DFT results

Within r2SCAN+U, FeF4 (space group I4/m) is found to have a cell volume per atom of 14.1 Å³/atom.
Sr₂NiMnO₆ (space group Fm3̄m) was studied in r2SCAN+U, where its calculated band-gap energy equals 0.00 eV.
NaSnTeI (space group P4/mmm) was studied in DFT-HSE06, where its calculated minimum direct band gap equals 0.58 eV.
lithium metagermanate (space group Cc) was studied in DFT-r2SCAN, where its E_form equals -2.10 eV/atom.
AuTa₅AsN₃ (space group P3m1) (no spin) was studied in DFT-r2SCAN, where its E_form equals -0.68 eV/atom.
AgFeSe2 (space group R3m) was studied in r2SCAN+rVV10, where its density ρ equals 5.62 g/cm^3 and its atomisation energy per atom equals 3.55 eV/atom.
Within r2SCAN+rVV10, NiMnI₂ (space group R3m) is found to have a cell volume per atom of 25.6 Å³/atom.
In experiments on LaCoO3 (Pm-3m), the volume is 11.15 Å³/atom (diffraction). LaCoO3 (space group C2/c) was studied in r2SCAN+U, where its cell volume per atom equals 11.5 Å³/atom.
LuAgOSe (space group Pcca) was studied in r2SCAN+D4, where its cell volume per atom equals 17.6 Å³/atom.
CsKCd2F6 (space group R32) was studied in r2SCAN+rVV10, where its E_form equals -2.74 eV/atom.
Within DFT-PBEsol, U2Mo3Si4 (space group P21/c) is found to have a density ρ of 9.97 g/cm^3 and a density of states at the Fermi energy of 1.38 per eV per atom.
Within DFT-PBEsol, LiZrNi₂H₆ (space group P4/mmm) is found to have a cell volume per atom of 7.2 Å³/atom.
Within r2SCAN+rVV10, Tl₃SbTeSe₂ (space group P2₁) is found to have an E_form of -0.37 eV/atom.
Lu2NiBC2 (space group P4/nmm) was studied in DFT-r2SCAN, where its calculated band-gap energy equals 0.00 eV.
In experiments on K2NaAlF6 (Fm-3m), the density is 2.99 g/cm³ (elpasolite, given as specific gravity). Within DFT-r2SCAN, elpasolite dipotassium sodium hexafluoroaluminate is found to have a density ρ of 3.05 g/cm^3, a formation energy with respect to competing phases of -47 meV per atom and an atomisation energy per atom of 4.64 eV/atom.
Within r2SCAN+U, Bi₃Ga₃Cr₂O₁₂ (space group Ia3̄d) is found to have a calculated band-gap energy of 2.52 eV.